DFT results

Formula	Space group	System	Method	Calculated minimum direct band gap [eV]	observed
trigonal Br6CsSbSn	P312	-	PBEsol+D3(BJ)	2.463	-
YAuSSe	Cmm2	-	BEEF-vdW	0.450	-
trigonal CaMg2Sb2	P-3m1	ε = +1.5% along [11-20], all other strain components zero	revPBE0	2.599	-
Cu2CdGeSe3Te	Cm	-	DFT-HSE06	0.807	-
Sb2Se3	P-1	on the lattice of Sb2S3	optB88-vdW	0.903	unstrained Sb2Se3 (orthorhombic, Pnma): smallest direct gap = 1.17 eV (298 K)
orthorhombic Br3ClGeK2	Immm	in the unit cell of Rb2GeClBr3	BEEF-vdW	1.659	-
stannite Cu2HgSiTe4	I-42m	-	B3LYP	1.132	-
trigonal As8Ga9N	P31m	(10-10) biaxial strain, ε = +0.8%	DFT-HSE06	0.285	-
rhombohedral IGZO (InGaZnO4)	R3m	(0001) biaxial strain, ε = -1%	AM05	1.268	unstrained InGaZnO4 (R-3m): band gap = 3.27 eV (powder, optical gap)
rhombohedral zinc indium selenide (ZnIn2Se4)	R3m	-	TASK	0.722	ZnIn2Se4 (phase not stated): smallest direct gap = 2.0 eV
cubic Ru2SiTi	Fm-3m	-	HSEsol	1.228	-
hexagonal CaLiP	P-6m2	in the unit cell of LiSrP	DFT-HSE06	1.865	-
monoclinic GaInSSe	Cm	-	HSE06+D3(BJ)	2.388	-
In3Al4As7	R3m	-	DFT-HSE06	1.466	-
MgSnF6	Fm-3m	at 8 GPa	DFT-r2SCAN	6.652	-
tetragonal AuI4In	I-4	-	DFT-HSE06	2.620	-